Calculated properties

1T-MoS2 [P-3m1]
functional: r2SCAN+rVV10
incompressibility: 52 GPa
experiment: MoS2 (P63/mmc): bulk modulus 53.4 GPa (powder, energy-dispersive synchrotron XRD in a diamond anvil cell)

RbNdTa₂O₆ [P-1, triclinic]
functional: r²SCAN
ΔH_f: -2.96 eV atom⁻¹

V₆Si₄O₁₃F₂ [P-1, triclinic]
functional: r2SCAN+rVV10
incompressibility: 59 GPa

RuSiO4 [C2/m]
functional: r²SCAN
calculated density: 5.86 g cm⁻³
energy above the lowest-energy combination of other phases: 169 meV/atom
cohesive energy: 5.66 eV atom⁻¹
DOS(E_F): 0.07 per eV per atom